According to r²SCAN, Sr₂GeO₄ (P2₁/m) has an energy relative to the P21/c structure of 70.35 meV/atom.

According to optPBE-vdW, ZrV₂GaN (Cmcm) has a volume of 14 Å³ per atom.

According to GGA-PBEsol, GdLaO₂ (C2/m) has a volume of 15 Å³ per atom.

At the HSE level, Ca₂ZnPtN (P4/mmm) shows a bulk modulus of 75 GPa.

According to r²SCAN, LiPtGa (P6₃/mmc) has a lowest optical phonon at the zone centre (negative if imaginary) of -61.29 cm⁻¹.

At the HSE06+D3 level, stibnite (Sb₂S₃) (+1% uniaxial strain along [001]) shows a volume of 25 Å³ per atom. As measured, unstrained Sb2S3 (Pnma) has a volume of 24.38 Å³/atom (293 K, diffraction).

At the PET-OMat-S (machine-learned potential) level, MgMoN₂ (P6₃/mmc) (-1% uniaxial strain along [0001]) shows an energy relative to the unstrained cell of 1.350 meV/atom and a uniaxial stress, positive in tension of -4.610 GPa.

According to GGA-PBEsol, Li₂ScAlO₄ (I4̄2m) (remark: doubtful) has a hole mass (harmonic mean over directions) of 2.865 m_e.

According to PET-MAD-S 1.6 (machine-learned potential), K₂CdSiTe₄ (I4̄2m) (+3.6% shear strain between [110] and [001]) has an energy relative to the unstrained cell of 1.225 meV/atom and a shear stress of 0.344 GPa.

According to SCAN0, ScTaO4 (I41md) (on the lattice of IrTaO4) has a theoretical band gap of 5.9 eV.

At the r²SCAN level, TiNbVW (F4̄3m) (at 3 GPa) shows a density of states within about 0.2 eV of the Fermi level of 1.580 states/eV per atom and a mean Fermi velocity of 3.927 10⁵ m/s.

According to HISS, RuRhGa2 (Fm-3m) (remark: doubtful) has a mean Fermi velocity of 12.09 10⁵ m/s.

At the DFT-LDA level, TlO₃Cl (R3m) shows a static dielectric constant of 15.

According to SevenNet-l3i5 (machine-learned potential), B₃AlP₃Sb (Cm) has a formation energy of -0.2 eV per atom.

At the GGA-PBEsol level, Au2CuSn (R3m) (-0.5% biaxial strain in the (10-10) plane) shows a volume of 18 Å³ per atom.

At the BEEF-vdW level, Ti₃Cr₂ (R3̄m) shows a volume of 15 Å³ per atom.

According to GGA-PBEsol, CoNiSn₂ (P3̄m1) has a formation energy of -0.2 eV per atom.

At the HSE level, CuAgZnGeS4 (I-4) (+2.25% shear strain between [110] and [001]) shows a theoretical smallest direct gap of 1.605 eV, an energy relative to the unstrained cell of 1.175 meV/atom and a shear stress of 0.823 GPa.

At the PET-MAD-S 1.6 (machine-learned potential) level, cubic perovskite BaMoO₃ shows a volume of 13 Å³ per atom.

At the DFT-LDA level, Cu₂CrS₄ (P4̄2m) (+2% biaxial strain in the (001) plane, other dimensions held) shows an energy relative to the unstrained cell of 6.015 meV/atom and a mean in-plane stress, positive in tension of 2.777 GPa.

At the GGA-PBEsol level, Na₄CuI₅ (Immm) shows a mean electron effective mass of 0.27 electron masses.

At the HISS level, CaInSnH (P3m1) shows a lowest optical phonon at the zone centre (negative if imaginary) of 84.86 cm⁻¹.

At the GGA-PBEsol level, Ba2RuAlO6 (Fm-3m) (+3% shear strain between [110] and [001]) (remark: not the ground state) shows a net magnetic moment of 0.3 μB per atom.

According to r2SCAN+D3(BJ), bulk Janus 3R-MoSSe (at 6 GPa) has a change in volume of -8.533 %.